GGA-PBEsol gives Mg3La3Tl2Ga [P-6, no. 174] a N(E) within ~0.4 eV of E_F of 0.455 states/eV per atom.
WC predicts that Al4In2PAs5 [Pm, no. 6] (remark: doubtful: it includes the strain energy of another functional's geometry) has an E_mix (ref. In6PAs5 and Al6PAs5, both Pm) of 11.31 meV atom⁻¹.
DFT-LDA gives a two-dimensional structure of Hf2V2S3Se5 (remark: doubtful: it includes the strain energy of another functional's geometry) a ΔE_f of -1.1 eV atom⁻¹.
DFT-LDA predicts that Al5PAs4 [Imm2] has an orientationally averaged electronic relative permittivity ε_r,∞ of 9.363 and a long-wavelength index of refraction (isotropic average) of 3.060.
GGA-PBEsol gives a neutral Al monovacancy in Ga3AlN2As2 [Cmm2, no. 35] (32-atom cell, from the pure elements) an E_form of 2.4 eV.
SevenNet-l3i5 (machine-learned potential) predicts that Ga2Ge2O7 [C2/c, no. 15] has a bulk modulus of 91 GPa.
GGA-PBE gives a two-dimensional structure of PdPtSe2S2 an electron affinity of 4.0 eV.
GGA-PBEsol predicts that a neutral Bi-on-Se antisite (3-fold site) in BiSbSeTe2 [P1, no. 1] (30-atom cell, from the pure elements) has an E_form of 0.9 eV.
r2SCAN meta-GGA gives a sheet of 3R-MoTe2 [R3m] (3 layers) (remark: doubtful) an electron affinity of 3.9 eV. In experiments on MoTe2 (P63/mmc), the electron affinity is 4.14 eV (film, 5.6 nm, UPS valence edge combined with the Tauc gap).
GGA-PBE predicts that a Sc2TiSiO7(010) slab [Cm, no. 8] (13.2 Å film) has an electron affinity of 2.6 eV.
GGA-PBE gives a Ga2AlAs3(100) slab [Imm2, no. 44] (6.1 Å film) an ionization potential of 5.1 eV.
r2SCAN+D3(BJ) gives ordered BiI0.5Br0.5 [C2/m, no. 12] a ΔE_f of -0.6 eV atom⁻¹.
WC gives a neutral Y monovacancy (site 2 of 2) in Y2TaNbO8 [C2, no. 5] (24-atom cell) a total magnetization of the cell of 2.987 μ_B and a maximum local spin moment of 0.393 μ_B.
r2SCAN meta-GGA predicts that the (110) surface of HfVO4 [I41md] (4.7 Å film) has a maximum local spin moment of 0.961 μ_B.
GGA-PBE gives a neutral S-on-Sn antisite (next to 5 S and 1 Se) in TiSn3S6Se2 [Cm, no. 8] (24-atom cell) a mean outward NN displacement Δr around the defect of -0.022 Å and a largest displacement magnitude among host-lattice atoms of 0.291 Å.
GGA-PBE predicts that a neutral Te monovacancy (6-fold site) in a sheet of antimony(III) telluride (under -2% of biaxial strain in its plane, 45-atom cell) (remark: doubtful) has a total magnetization of the cell of 0.500 μ_B and a maximum local spin moment of 0.031 μ_B.